First-principles data

zinc-blende boron nitride by r²SCAN -> calculated electronic band gap 5.0 eV [lab value: band gap = 6.4 eV (zincblende, 300 K)]
ordered Hf0.25Zr0.75N (P-3m1) by r²SCAN -> B0 260 GPa
LiZr3Te6 (P-3m1) by r²SCAN -> net spin moment 0.0 μ_B/atom
copper aluminate spinel by r²SCAN -> formation energy -2.5 eV per atom [lab value: formation enthalpy = -1824 kJ/mol, or -2.701 eV/atom (powder, DSC of the reaction with CO)]
LiGaO2 (Pna21) by r2SCAN+rVV10 -> m*_DOS,e 0.41 m₀, DOS effective mass md* for holes 2.38 m₀, minimum interband spacing to the next-higher band over near-edge electron states 3.17 eV, smallest principal value of the conduction-band effective mass tensor 0.41 m₀, electron effective mass in the heaviest direction 0.44 m₀, magnitude of the exchange splitting of the conduction band edge 0.00 eV
rock-salt niobium monocarbide by r²SCAN -> mean atomic volume 11 Å³ per atom [lab value: volume = 11.16 Å³/atom (diffraction)]
Mg7SiN6 (Ibam) by DD-r2SCANH -> calculated electronic band gap 3.6 eV
G-La2Si2O7 (P21/c), interstitial Ni by r²SCAN -> interstitial nickel binding energy -3.08 eV, volume change on inserting one Ni atom 3.0 Å^3, net cell magnetic moment change ΔM for one added Ni atom 0.00 μB
HgCd3Se4 (P-43m) by r2SCAN+rVV10 -> net spin moment 0.0 μ_B/atom
ZrCu2SeS2 (C2/m) by an optimally tuned hybrid with spin-orbit coupling -> calculated electronic band gap 1.3 eV
scandium carbodiimide (R-3c) by r²SCAN -> crystal density 2.35 g/cc, energy above the convex hull of competing phases -67 meV atom⁻¹, cohesive energy of the solid 6.28 eV per atom
InZnAgTe3 (Cm) by HSE06 -> calculated electronic band gap 1.0 eV
AlOsNb6 (201) (Pm-3) by r²SCAN -> work function φ 4.2 eV
TaV3C (Pnma) by r²SCAN -> mean atomic volume 12 Å³ per atom
Sr2Ag3 (Cmcm) by r²SCAN -> crystal density 5.74 g/cc, energy above the convex hull of competing phases 17 meV atom⁻¹, cohesive energy of the solid 2.71 eV per atom, DOS at the Fermi level 0.46 per eV per atom
Lu2MgSe4 (Fd-3m) by r2SCAN+rVV10 -> B0 61 GPa
manganese metasilicate (C2/c) by HSE06 -> mean atomic volume 12 Å³ per atom [lab value: MnSiO3 (P-1): volume = 11.60 Å³/atom (diffraction)]
Tb2Co2In (Cmmm), (010) surface by r²SCAN -> γ_surf 1.1 J/m²
SnZr3O8 (P-1) by TASK -> calculated difference between the minimum direct gap and the fundamental gap with the TASK functional 0.03 eV
SnCuLa (P63/mmc) by LDA -> mean atomic volume 23 Å³ per atom
Mg2VO4 (I4/mmm) by r2SCAN+U (remark: the magnetic order is undecided) -> net spin moment 0.0 μ_B/atom
Ni6HfSi4 (20-21) (P-6m2) by RPBE -> nitrogen adsorption energy calculated with the RPBE functional -0.51 eV
Mg2In5 (C2/c), (31-2) surface by r²SCAN -> work function φ 3.8 eV
TlSc4Se3 (R-3m) by r²SCAN -> B0 81 GPa
ScW2 (Fd-3m), (211) surface by r²SCAN -> γ_surf 2.6 J/m²
LiHf24Si15 (Imm2), (101) surface by r²SCAN -> γ_surf 2.2 J/m²
monoclinic aluminium niobate by r²SCAN -> mean longitudinal optical phonon energy ħω_LO 93 meV
TaZr3N4 (100) (Pm-3m) by r²SCAN -> γ_surf 1.6 J/m²
Sc5AsSe5 (C2/m) by r²SCAN -> net spin moment 0.0 μ_B/atom
Nb4TiS8 (P63/mmc) by r²SCAN -> crystal density 4.71 g/cc, energy above the convex hull of competing phases -20 meV atom⁻¹, cohesive energy of the solid 5.58 eV per atom, DOS at the Fermi level 0.22 per eV per atom
Ta2Nb3Mo2 (I4/mmm) by r²SCAN -> mean atomic volume 17 Å³ per atom
magnesium hexafluorotitanate (R-3) by a search for hops corrected in HSE06 (with a learned potential, which alone relaxed some or all structures) -> HSE06 hybrid-functional 3D percolation barrier for fluorine vacancy hopping 1.092 eV